DFT results

CdSnO2 (#99) by PBE+D3(BJ) → volume 17 Å³ per atom
BaGaGeH (#156), +3% equibiaxial strain in (11-20) by PET-OMat-S (machine-learned potential) → volume 23 Å³ per atom
B20 MnSi, +1% equibiaxial strain in (001) by MACE-MPA-0 (machine-learned potential) → volume 12 Å³ per atom [expt.: unstrained MnSi (P213): volume 11.82 Å³/atom (diffraction)]
InGaAlP3 (#44), +1.5% equibiaxial strain in (001) by GFN1-xTB (tight binding) → volume 23 Å³ per atom
Ba2ZrTiO6 (#99), +1.5% equibiaxial strain in (001) by GGA-PBEsol → volume 14 Å³ per atom
Pb2CdTe3 (#164) by GGA-PBEsol → volume 31 Å³ per atom
cubic Ag2O (#224), +0.8% uniaxial strain parallel to [110] by PET-OMat-S (machine-learned potential) → volume 19 Å³ per atom [expt.: unstrained Ag2O (Pn-3m): volume 17.50 Å³/atom (diffraction)]
cubic VC by DFT-LDA → volume 9 Å³ per atom [expt.: volume 9.14 Å³/atom (diffraction)]
Sc2InGaO6 (#146) by MACE-MPA-0 (machine-learned potential) → volume 12 Å³ per atom
Hf2VN3 (P-3m1), +2.4% biaxial strain in the (11-20) plane by MACE-MPA-0 (machine-learned potential) → volume 11 Å³ per atom
PbLaScO4 (#107), +1.5% uniaxial strain parallel to [001] by SevenNet-0 (machine-learned potential) → volume 15 Å³ per atom
Zr3Si3N8 (#5) by r²SCAN → volume 12 Å³ per atom
PbTaO3 (Pm-3m) by GGA-PBE → volume 14 Å³ per atom
ordered CdSe0.5Te0.5 (#166) by GGA-PBEsol → volume 25 Å³ per atom
ordered Ge0.75Si0.25 (#115), -2% equibiaxial strain in (100) by rVV10 → volume 23 Å³ per atom
rock-salt SrS (#225) by GGA-PBE → volume 28 Å³ per atom [expt.: volume 27.14 Å³/atom (diffraction)]
Be10ZnCdO12 (#1), +1% equibiaxial strain in (010) by MACE-MPA-0 (machine-learned potential) → volume 8 Å³ per atom
Mn2FePd3 (#65) by DFT-LDA → volume 13 Å³ per atom
ZrWC2 (#25), -1% uniaxial strain parallel to [001] by MACE-MPA-0 (machine-learned potential) → volume 12 Å³ per atom
Sr2MgIrO6 (#225), -1% equibiaxial strain in (111) by GGA-PBE → volume 12 Å³ per atom
V2O5 (#139), under 5 GPa by PET-OMat-S (machine-learned potential) → volume 15 Å³ per atom [expt.: V2O5 (Pmmn) at ambient pressure: volume 12.80 Å³/atom (292 K, diffraction)]
LiNa2SbI6 (#83) by PET-MAD-S 1.6 (machine-learned potential) → volume 39 Å³ per atom
Li2CdZnP2 (#160) by GGA-PBE → volume 18 Å³ per atom
MgCdCo4O6 (#156), +0.75% equibiaxial strain in (0001) by GGA-PBE → volume 13 Å³ per atom
Hf2ZrTi2N5 (#139), +1.5% equibiaxial strain in (001) by GGA-PBEsol → volume 11 Å³ per atom
Ag2PdPbO4 (#119) by AM05 → volume 13 Å³ per atom
NbTi5C2N2 (#5), -2% equibiaxial strain in (001) by r²SCAN → volume 11 Å³ per atom
Sr2PdAu3Ge4 (I212121) by GGA-PBEsol → volume 21 Å³ per atom
TiSnS4 (#74) by GGA-PBEsol → volume 21 Å³ per atom
ordered WS0.25Se1.75 (#156), -1% equibiaxial strain in (0001) by PET-OMAD-S+D3(BJ) (machine-learned potential) → volume 18 Å³ per atom
HfMoS5 (#6) by PET-OMAD-S (machine-learned potential) → volume 22 Å³ per atom
Ag3Cu3Al2 (#25) by PET-OMat-S (machine-learned potential) → volume 15 Å³ per atom